Simulation summary

[r2SCAN+rVV10] CuPr₃Si₃ in Imm2, no. 44: formation energy from the elements = -0.7 eV atom⁻¹
[r2SCAN] In₆Pt₄Ca in P6̄m2, no. 187: formation energy from the elements = -0.7 eV atom⁻¹
[r2SCAN] Ir₈As₂₃Se in Pm, no. 6: formation energy from the elements = -0.5 eV atom⁻¹
[r2SCAN+rVV10] AgIn31P32 in P-43m: formation energy from the elements = -0.3 eV atom⁻¹
[r2SCAN] Ru₂TaGd in Fm3̄m, no. 225: formation energy from the elements = -0.3 eV atom⁻¹
[r2SCAN+rVV10] Mo₂NiS₄ in P3̄m1, no. 164: formation energy from the elements = -0.7 eV atom⁻¹
[r2SCAN+rVV10] MgAg₂SiTe₄ in I4̄, no. 82: formation energy from the elements = -0.3 eV atom⁻¹
[r2SCAN] Pd₂Mg in Pnma, no. 62: formation energy from the elements = -0.6 eV atom⁻¹
[r2SCANh] Ca7Ag16SnSe16 in P-3m1: formation energy from the elements = -0.9 eV atom⁻¹
[r2SCAN] Bi₇CoAl₈B₁₆O₄₈ in C2, no. 5: formation energy from the elements = -2.4 eV atom⁻¹
[r2SCAN] Sc₄Ba₃O₉ in R3̄, no. 148: formation energy from the elements = -3.5 eV atom⁻¹
[r2SCAN] Ru2Si in Pnma: formation energy from the elements = -0.4 eV atom⁻¹
[r2SCAN] Zn₂Rh₃Er in P3̄m1, no. 164: formation energy from the elements = -0.7 eV atom⁻¹
[r2SCAN] CuTa₈Zr₁₆C₁₆ in P1̄, no. 2, spin polarisation off: formation energy from the elements = -0.8 eV atom⁻¹
[PBE0] Ba₇MgO₁₆ in Cm, no. 8, spin polarisation off: formation energy from the elements = -1.8 eV atom⁻¹
[r2SCAN] HgAuPd₂ in Fm3̄m, no. 225: formation energy from the elements = -0.2 eV atom⁻¹
[r2SCAN+rVV10] Th₃AsSe₂ in C2/c, no. 15: formation energy from the elements = -1.7 eV atom⁻¹
[r2SCAN+rVV10] GaY₂Si in P2₁/m, no. 11: formation energy from the elements = -0.9 eV atom⁻¹
[r2SCAN] Zn₃SeS₂ in P3m1, no. 156: formation energy from the elements = -0.9 eV atom⁻¹
[r2SCAN] ZnInGaO4 in R3m: formation energy from the elements = -1.9 eV atom⁻¹
[r2SCAN+rVV10] Zn₅Ag₅Ca₂ in Pmmm, no. 47: formation energy from the elements = -0.2 eV atom⁻¹
[vdW-DF3-opt2] ScHO in R3̄m, no. 166: formation energy from the elements = -2.3 eV atom⁻¹
[r2SCAN+U] RuCu₇Y₂₄O₄₈ in P1, no. 1: formation energy from the elements = -3.1 eV atom⁻¹
[r2SCAN] Hf₄SrSe₈ in R3̄m, no. 166: formation energy from the elements = -1.7 eV atom⁻¹
[r2SCAN+rVV10] BaCu2SnS4 in P3121: formation energy from the elements = -1.0 eV atom⁻¹
[r2SCAN+rVV10] Bi₂Mg₃O in Cmcm, no. 63: formation energy from the elements = -1.0 eV atom⁻¹
[r2SCAN] SnAu₄P₁₀ in R3m, no. 160: formation energy from the elements = -0.1 eV atom⁻¹
[r2SCAN] La₂CaO₂ in I4/mmm, no. 139: formation energy from the elements = -2.4 eV atom⁻¹
[r2SCAN] In₇MnMg₈F₄₀ in C2, no. 5: formation energy from the elements = -3.2 eV atom⁻¹
[r2SCAN] Y5Mg24 in I-43m: formation energy from the elements = -0.1 eV atom⁻¹ [measured: formation enthalpy = -217.5 kJ/mol (calorimetry)]
[r2SCAN] CuZn15Hf16O48 in P1: formation energy from the elements = -2.8 eV atom⁻¹
[r2SCAN] Al₃NiZr₂ in R3̄m, no. 166: formation energy from the elements = -0.6 eV atom⁻¹